DFT results

1. KY(SO4)2 in C2: r2SCAN meta-GGA volume 14.2 Å³ per atom
2. BBeNb in P63/mmc: DFT (PBE) volume 10.1 Å³ per atom
3. rocksalt scandium(II) oxide: DFT (PBE) volume 11.2 Å³ per atom
4. In2STe in R3m: r2SCAN+rVV10 volume 30.9 Å³ per atom
5. ClP2ScSr2 in P-3m1, ISPIN = 1: r2SCAN meta-GGA volume 25.5 Å³ per atom
6. magnesium disulfate in C2/c: DFT (PBE) volume 13.5 Å³ per atom
7. Au2NaO4Rb in Cmmm: r2SCAN+rVV10 volume 17.1 Å³ per atom
8. lead monoselenide in I213: DFT (PBE) volume 28.0 Å³ per atom [measured: PbSe (Fm-3m): volume 28.45 Å³/atom (120 K, diffraction)]
9. manganous iodide in P42/nmc: r2SCAN+rVV10 volume 38.0 Å³ per atom
10. IrO6Ru2 in P42/mnm: DFT (PBE) volume 10.7 Å³ per atom
11. CoCl2·2H2O in I-4m2: r2SCAN meta-GGA volume 11.6 Å³ per atom [measured: CoH4Cl2O2 (C2/m): volume 12.02 Å³/atom (5 K, diffraction)]
12. Lu3Pd2RhSn3 in P-62m: r2SCAN meta-GGA volume 20.5 Å³ per atom
13. InSiTe3 in P-31m: r2SCAN+rVV10 volume 31.3 Å³ per atom
14. gadolinium orthoborate in P21/c: r2SCAN+rVV10 volume 11.7 Å³ per atom [measured: GdBO3 (P63/mmc): volume 12.60 Å³/atom (diffraction)]
15. CoO5Ra3 in P63mc: r2SCAN+U volume 19.2 Å³ per atom
16. Cu3MnNi5Zn in Cm: r2SCAN meta-GGA volume 11.2 Å³ per atom